{"compound": "cerium lutetium neptunium oxide (CeLuNp2O6)", "space_group": "P1, no. 1", "method": "r2SCAN", "ρ [g/cc]": 9.89, "ΔE vs. competing phases [meV per atom]": 60, "cohesive energy per atom [eV per atom]": 6.93}
{"compound": "Y2O2Se", "space_group": "P-3m1, no. 164", "method": "r2SCANh", "volume [A^3/atom]": 17.2}
{"compound": "molybdenum carbide (Mo3C2)", "space_group": "P6_3/mmc, no. 194", "method": "r2SCAN", "ρ [g/cc]": 8.98, "cohesive energy per atom [eV per atom]": 6.38, "DOS at EF [per eV per atom]": 0.695}
{"compound": "strontium calcium bromide (SrCaBr4)", "space_group": "P2/c, no. 13", "method": "optB86b-vdW", "ΔHf [eV per atom]": -2.13}
{"compound": "CaZn2Bi2", "space_group": "P-3m1", "method": "r2SCAN+rVV10", "exothermicity of the N2 uptake reaction [eV per molecule]": 0.93}
{"compound": "NbIBr2Cl", "space_group": "Immm, no. 71", "method": "r2SCAN+rVV10", "volume [A^3/atom]": 30.2}
{"compound": "thulium hafnium nickel germanide (TmHf5NiGe2)", "space_group": "Amm2, no. 38", "method": "r2SCAN", "ρ [g/cc]": 11.92, "ΔE vs. competing phases [meV per atom]": 81, "DOS at EF [per eV per atom]": 0.85}
{"compound": "RaFeO3", "space_group": "C2/c", "method": "r2SCAN+U", "ΔHf [eV per atom]": -2.08}
{"compound": "Bi4Si3O12", "space_group": "I-43m, no. 217", "method": "PBE", "volume [A^3/atom]": 13.8, "expt.": "Bi4Si3O12 (I-43d): volume 14.28 Å³/atom (diffraction)"}
{"compound": "RbTlCl3", "space_group": "Fm-3m", "method": "r2SCAN+rVV10", "ρ [g/cc]": 3.95, "ΔE vs. competing phases [meV per atom]": 56, "cohesive energy per atom [eV per atom]": 2.96}
{"compound": "lithium gallium sulfide (LiGaS2)", "space_group": "I-42d, no. 122", "method": "PBEsol", "calculated electronic band gap [eV]": 3.00, "expt.": "LiGaS2 (Pna21): optical gap 4.02 eV (at 80 K, from a Tauc plot of absorption, on a single crystal)"}
{"compound": "holmium platinum germanide (HoPt2Ge2)", "space_group": "P4/nmm, no. 129", "method": "PBE", "rigidity modulus [GPa]": 18.3, "E [GPa]": 52}
{"compound": "Ti2Na2As2O", "space_group": "I4/mmm, no. 139", "method": "r2SCAN", "volume [A^3/atom]": 18.0}
{"compound": "CaGe2", "space_group": "P63mc", "method": "r2SCAN", "ΔHf [eV per atom]": -0.56}
{"compound": "palladium fluoride (PdF3)", "space_group": "P4_2nm, no. 102", "method": "r2SCAN", "ρ [g/cc]": 5.00, "ΔE vs. competing phases [meV per atom]": 35, "cohesive energy per atom [eV per atom]": 3.13}
{"compound": "intermetallic Fe6Co9Cu", "space_group": "P4/mmm, no. 123", "method": "r2SCAN", "largest atom-resolved magnetic moment [μB]": 3.04, "net magnetization [T]": 2.16, "spin polarization ratio at the Fermi energy (absolute value) [%]": 25, "energetic preference for ferromagnetism over the lowest-lying alternative ordering [meV per magnetic atom]": 89}
{"compound": "PbB26O40", "space_group": "C2", "method": "HSE06", "calculated electronic band gap [eV]": 4.81}
{"compound": "barium cobalt sulfide (BaCo2S3)", "space_group": "Cmcm, no. 63", "method": "r2SCAN", "volume [A^3/atom]": 22.1}
{"compound": "vanadium manganese antimonide (VMn2Sb3)", "space_group": "P6_3/mcm, no. 193", "method": "r2SCAN", "magnetic moment per atom [μB/atom]": 1.65}
{"compound": "W5Cs3S10F3", "space_group": "P1, no. 1", "method": "r2SCAN+rVV10", "ρ [g/cc]": 6.02, "ΔE vs. competing phases [meV per atom]": 56, "cohesive energy per atom [eV per atom]": 5.13}
{"compound": "thallium copper oxide (Tl2Cu3O4)", "space_group": "C2/m, no. 12", "method": "HSE06", "calculated Eg^dir [eV]": 2.39}
{"compound": "K2InH6B", "space_group": "P2_1/m, no. 11", "method": "r2SCAN", "ρ [g/cc]": 2.00, "ΔE vs. competing phases [meV per atom]": 36, "cohesive energy per atom [eV per atom]": 2.76}
{"compound": "intermetallic Sc2PtSn", "space_group": "Pmn2_1, no. 31", "method": "r2SCAN", "volume [A^3/atom]": 21.1}
{"compound": "lithium strontium nitride (LiSrN)", "space_group": "P4_2/mmc, no. 131", "method": "r2SCAN", "ρ [g/cc]": 3.34, "ΔE vs. competing phases [meV per atom]": -16, "cohesive energy per atom [eV per atom]": 3.33}